Calculated properties

| crystal | symmetry | experiment | functional | result |
|---|---|---|---|---|
| rubidium tetrachlorocuprate(II) | Cmce | - | HSEsol | elastic modulus C$_{33}$ 28.4 GPa; elastic modulus C$_{44}$ 14.5 GPa; elastic modulus C$_{66}$ 5.7 GPa |
| lithium metagermanate | Cmc2$_{1}$ | static permittivity = 9.5 (single crystal, SAW substrate) | B3LYP | ε(0) 6.6 |
| tugarinovite (molybdenum(IV) oxide) | - | a = 5.618, b = 4.867, c = 5.637 Å (monoclinic, powder XRD, on the paper's own axes) | PBE0 | a 5.531 Å; cell length b 4.850 Å; c lattice constant 5.622 Å; unit cell parameter beta 119.66 degrees |
| CsCl-type caesium bromide | - | static permittivity = 6.66 (CsCl type) | r2SCAN+D4 | ε(0) 6.9 |
| CdEr$_{2}$S$_{4}$ | Fd$\bar{3}$m | - | BLYP | formation energy per atom -1.78 eV per atom |
| Ru$_{3}$Sn$_{7}$ | Im$\bar{3}$m | volume = 20.46 Å³/atom (293 K, diffraction) | optB88-vdW | atomic volume 21.3 Å^3/atom |
| PGO | P3 | a = 10.229, c = 10.663 Å (298 K, diffraction) | PBE+D3 | a 10.344 Å; c lattice constant 10.785 Å |
| NaCl-type lithium bromide | - | a = 5.501 Å (300 K) | r2SCAN | a 5.481 Å |